In3GaP4 (Amm2), As substituting for P (next to 2 Ga and 2 In), under +2.25% of biaxial strain in the (001) plane, 1 in 16 by HSE06@PBE -> calculated widest band gap in the vicinity of the Fermi level 1.074 eV, calculated electronic gap between occupied and empty levels 1.074 eV [lab value: In0.75Ga0.25P (P63mc): band gap = 1.6 eV (nanostructure, 10 K, photoluminescence assigned to band-to-band emission)]
Al2As3In4P2Sb (P1) by GGA-PBEsol -> calculated electronic band gap 0.27 eV
HfWC (P3m1), (11-20) surface, 6.2 Å film by GGA-PBEsol -> surface formation energy 3.27 J/m^2
C (Fd-3m), substitutional F atom (F_C), 1-in-32 replacement by rSCAN -> net μ_spin per cell 1 μ_B, largest atomic spin magnetic moment 0.121 μ_B
B8MnV (P2/m), (110) slab, thickness t = 9.8 Å by MACE-MPA-0 (machine-learned potential) -> surface formation energy 2.21 J/m^2
ordered Na0.5K0.5Cl (P4/mmm), neutral K self-interstitial (K_i), 32 atoms per supercell, pure elements as reference by r²SCAN -> energy of formation 1.81 eV
AuCu3Sn4 (C2/m) by GGA-PBE -> a 12.74 Å, unit-cell edge length b 4.271 Å, cell length c 7.358 Å
FeW3 (Fm-3m) by MACE-MPA-0 (machine-learned potential) -> atomic volume 15.0 Å^3/atom